bixbyite In2O3, Fe(In) center (site 1 of 2), 1 in 16 | DD-PBE0 | calculated largest energy gap near the Fermi level 2.988 eV | calculated electronic gap between occupied and empty levels 2.988 eV | total magnetic moment per cell 5 Bohr magnetons | largest atomic spin magnetic moment 4.217 Bohr magnetons; vs experiment: undoped In2O3 (Ia-3): band gap = 2.95 eV (ceramic, diffuse reflectance)
SnSi4Ge5 (Imm2), neutral Sn-on-Ge antisite (site 5 of 5), 30-atom cell | HSE06@PBE | calculated largest energy gap near the Fermi level 0.720 eV | calculated electronic gap between occupied and empty levels 0.720 eV
WMo2S5Te, v(S) (q = 0) center (site 2 of 5) in a sheet, 27-atom cell | HISS | calculated largest energy gap near the Fermi level 1.531 eV | calculated electronic gap between occupied and empty levels 1.531 eV
SnGe3Si2N8 (R-3m), Sb(Si) center, 1 in 4 | hybrid DFT (HSE06) | calculated largest energy gap near the Fermi level 1.474 eV | calculated electronic gap between occupied and empty levels 0.000 eV
ordered Cd0.375Zn0.625Te (Cm) | DD-r2SCANH | calculated largest energy gap near the Fermi level 1.949 eV | calculated electronic gap between occupied and empty levels 1.949 eV
YScNb2O8 (C2), Se(O) center (site 4 of 4), 1 in 16 | DFT (PBEsol) | calculated largest energy gap near the Fermi level 2.046 eV | calculated electronic gap between occupied and empty levels 2.046 eV
tetragonal SiS2 (I-42d), Cu substituting for Si, 1 in 8 | CAM-B3LYP | calculated largest energy gap near the Fermi level 3.517 eV | calculated electronic gap between occupied and empty levels 0.000 eV | total magnetic moment per cell 1 Bohr magnetons | largest atomic spin magnetic moment 0.137 Bohr magnetons
CaLa2ZrO6 (R3), Ce(La) center (site 2 of 2), 1 in 6 | PBE0-1/3 (remark: doubtful) | calculated largest energy gap near the Fermi level 5.446 eV
SiTe (Cmc21), S substituting for Te, 8.33% S | HSE12 | calculated largest energy gap near the Fermi level 1.284 eV | calculated electronic gap between occupied and empty levels 1.284 eV; vs experiment: undoped SiTe (amorphous): optical gap = 1.24 eV (mobility edge to mobility edge transition, pump-probe reflectivity)
Mg2C3 (Pnnm), Au(Mg) center, 1 in 12 | mBJ | calculated largest energy gap near the Fermi level 1.406 eV | calculated electronic gap between occupied and empty levels 0.229 eV
ordered Sc0.5In0.5N (P1), Cu(i) (q = 0) center, 24-atom cell | HLE17 | calculated largest energy gap near the Fermi level 2.011 eV | calculated electronic gap between occupied and empty levels 0.000 eV
KAuC2 (P4/mmm), v(Au) (q = 0) center, 32-atom cell | DFT (PBEsol) (remark: doubtful: the moment doesn't fit the electron count, so bands are partly filled on this k-mesh) | calculated largest energy gap near the Fermi level 1.724 eV | calculated electronic gap between occupied and empty levels 0.000 eV
NaZr2VF11 (C2/m), Cl(F) center (site 4 of 5), 1 in 22 | DFT (LDA) | calculated largest energy gap near the Fermi level 3.461 eV | calculated electronic gap between occupied and empty levels 0.833 eV
Ba2TiSnO6 (Pmm2), As(O) center (site 1 of 5), 1 in 24 | hybrid DFT (HSE06) | calculated largest energy gap near the Fermi level 1.214 eV | calculated electronic gap between occupied and empty levels 1.214 eV | total magnetic moment per cell 1 Bohr magnetons | largest atomic spin magnetic moment 0.414 Bohr magnetons
FrTl2F7 (Cmmm) | ωB97X | calculated largest energy gap near the Fermi level 8.653 eV | calculated electronic gap between occupied and empty levels 8.653 eV
SrTiO3 (R-3c), neutral Ti vacancy, 40-atom cell | r2SCAN-L (remark: doubtful: the moment doesn't fit the electron count, so bands are partly filled on this k-mesh) | calculated largest energy gap near the Fermi level 1.626 eV | calculated electronic gap between occupied and empty levels 0.000 eV; vs experiment: undoped SrTiO3 (Pm-3m): band gap = 3.2 eV (powder, photoelectrochemical photocurrent spectrum)